DFT results

monoclinic MgZn2Te3 (space group P2_1), Sb on the Mg site, 1 in 4 | DFT (PBEsol) | calculated widest gap near the Fermi level 0.323 eV | calculated gap between filled and empty levels 0.000 eV
rhombohedral Y2LuAlO6 (space group R-3), Hf on the Y site, 1 in 8 | hybrid DFT (HSE06) | calculated widest gap near the Fermi level 3.870 eV | calculated gap between filled and empty levels 1.823 eV | net spin moment of the cell 1 μB | largest spin moment on one atom 0.144 μB
tetragonal barium titanate, neutral missing O atom (next to 1 Ti), 30-atom cell | SCAN+rVV10 | calculated widest gap near the Fermi level 2.263 eV | calculated gap between filled and empty levels 0.000 eV; vs expt.: BaTiO3 (P4mm): band gap 3.3 eV (n-type)
orthorhombic ordered Cd0.5Zn0.5S (space group Pmm2), Se on the S site (next to 4 Cd), 1 in 12 | WC | calculated widest gap near the Fermi level 1.036 eV | calculated gap between filled and empty levels 1.036 eV
Sr4Sn4O11 (space group Pm), As substituting for Sn (5-fold site), 1 in 8 | DFT (r2SCAN) | calculated widest gap near the Fermi level 1.050 eV | calculated gap between filled and empty levels 0.000 eV
monoclinic Sc3Al3N2O6 (space group C2/m) | PBEsol+SOC | calculated widest gap near the Fermi level 2.892 eV | calculated gap between filled and empty levels 2.892 eV
trigonal ordered MoS1.5Te0.5 (space group P-3m1) | HSE06+D3(BJ) | calculated widest gap near the Fermi level 0.731 eV | calculated gap between filled and empty levels 0.731 eV
CdTiTeO6 (space group P312), neutral O vacancy, 27-atom cell | hybrid DFT (HSE06) | calculated widest gap near the Fermi level 3.093 eV | calculated gap between filled and empty levels 3.093 eV
cubic LiZrNiIn (space group F-43m), Pt on the Ni site, 1 in 8 | HISS | calculated widest gap near the Fermi level 0.682 eV | calculated gap between filled and empty levels 0.682 eV
tetragonal Cu2HgSnS4 (space group I-42m), Se on the Cu site, 1 in 8 | hybrid DFT (HSE06) (remark: doubtful: a missing or small moment may come from starting with too little spin, or none) | calculated widest gap near the Fermi level 0.875 eV | calculated gap between filled and empty levels 0.000 eV; vs expt.: undoped Cu2HgSnS4 (I-42m): band gap 0.9 eV (powder, diffuse reflectance)
monoclinic Li2LaYTe4 (space group P2/m) | r2SCANh | calculated widest gap near the Fermi level 1.854 eV | calculated gap between filled and empty levels 1.854 eV
montroydite (HgO) (space group Pnma), Cd substituting for Hg, 1 in 16 | HSE06+D3(BJ) | calculated widest gap near the Fermi level 2.191 eV | calculated gap between filled and empty levels 2.191 eV; vs expt.: undoped HgO (montroydite, Pnma): band gap 1.9 eV
triclinic HfBr2I2 (space group P-1), Cl on the I site, 1 in 12 | rVV10 | calculated widest gap near the Fermi level 2.170 eV | calculated gap between filled and empty levels 2.170 eV
ilmenite-type CuVO3 (space group R-3), Pb on the vanadium site, 1 in 8 | hybrid DFT (HSE06) (remark: doubtful: the cells may be in different spin or electronic states, so their differences needn't come from the stated change) | calculated widest gap near the Fermi level 0.469 eV | calculated gap between filled and empty levels 0.134 eV | largest spin moment on one atom 0.773 μB
In2GaAlSb4 (space group P-4m2) | RS-DDH | calculated widest gap near the Fermi level 0.449 eV | calculated gap between filled and empty levels 0.449 eV
monoclinic InGa3Se4Te2 (space group Cm), S on the Te site (next to 3 Ga), 16.7% S | hybrid DFT (HSE06) | calculated widest gap near the Fermi level 1.467 eV | calculated gap between filled and empty levels 1.467 eV
tetragonal AgCu2BiF8 (space group I422), Fe on the Cu site, 1 in 4 | HISS (remark: doubtful) | calculated widest gap near the Fermi level 2.983 eV
monoclinic Mg2InAl3O8 (space group C2/m), Sc on the Al site (4-fold site), 1 in 6 | PBE0 | calculated widest gap near the Fermi level 5.961 eV | calculated gap between filled and empty levels 5.961 eV
rhombohedral Pb7S6Te (space group R-3m), Se on the Te site, 1 in 4 | hybrid DFT (HSE06) | calculated widest gap near the Fermi level 0.769 eV | calculated gap between filled and empty levels 0.769 eV
SrI2-type europium(II) iodide | DFT (r2SCAN) | calculated widest gap near the Fermi level 1.618 eV | calculated gap between filled and empty levels 1.618 eV
orthorhombic AgBiSnS4 (space group Imma), Ga on the Sn site, 1 in 4 | hybrid DFT (HSE06) | calculated widest gap near the Fermi level 0.721 eV | calculated gap between filled and empty levels 0.000 eV
tetragonal Ga3Al2N2P3 (space group I-4m2) | DFT (r2SCAN) | calculated widest gap near the Fermi level 0.378 eV | calculated gap between filled and empty levels 0.378 eV
palmierite-type Ba3Nb2O8 (space group R-3m), Sb substituting for Nb, 1 in 4 | hybrid DFT (HSE06) | calculated widest gap near the Fermi level 5.327 eV | calculated gap between filled and empty levels 5.327 eV
rhombohedral Ba2CdTeO6 (space group R-3), neutral antisite Cd on the Ba sublattice, 30-atom cell | GAM | calculated widest gap near the Fermi level 1.341 eV | calculated gap between filled and empty levels 1.341 eV; vs expt.: undoped Ba2CdTeO6 (I4/m): band gap 3.3 eV (powder, diffuse reflectance)
orthorhombic Zr2Ni2GaSb (space group Fdd2), vanadium on the Zr site, 1 in 8 | hybrid DFT (HSE06) | calculated widest gap near the Fermi level 0.683 eV | calculated gap between filled and empty levels 0.000 eV
monoclinic tritin tetroxide (space group P2_1/c), Tl on the Sn site (3-fold site), 1 in 12 | hybrid DFT (HSE06) | calculated widest gap near the Fermi level 2.006 eV | calculated gap between filled and empty levels 0.000 eV; vs expt.: Sn3O4 (P21/c): band gap 2.46 eV (powder, nanostructure, UV-vis diffuse reflectance)
Cs2SCl4Br2 (space group I4/mmm), I substituting for Br, 1 in 8 | r2SCANh | calculated widest gap near the Fermi level 2.379 eV | calculated gap between filled and empty levels 2.379 eV
orthorhombic yttrium scandate (space group Imma) | r2SCAN+rVV10 | calculated widest gap near the Fermi level 4.210 eV | calculated gap between filled and empty levels 4.210 eV; vs expt.: YScO3 (amorphous): band gap 6.0 eV (film)
monoclinic TiGeN2O (space group Cc), Ga on the Ge site, 1 in 6 | DD-RSH-CAM | calculated widest gap near the Fermi level 3.191 eV | calculated gap between filled and empty levels 1.703 eV | net spin moment of the cell 1 μB | largest spin moment on one atom 0.646 μB
monoclinic Tl4SiS4 (space group Cc), Cd on the Tl site (site 1 of 4), 12.5% Cd | hybrid DFT (HSE06) | calculated widest gap near the Fermi level 1.250 eV | calculated gap between filled and empty levels 0.000 eV; vs expt.: undoped Tl4SiS4 (phase not stated): band gap 2.2 eV
monoclinic BaLaNiBiO6 (space group Cm), neutral missing O atom (site 3 of 4), 30-atom cell | hybrid DFT (HSE06) | calculated widest gap near the Fermi level 1.122 eV | calculated gap between filled and empty levels 1.122 eV | largest spin moment on one atom 1.707 μB
tetragonal ScAgTe2 (space group P-42_1m), neutral missing Te atom, 32-atom cell | hybrid DFT (HSE06) | calculated widest gap near the Fermi level 1.062 eV | calculated gap between filled and empty levels 1.062 eV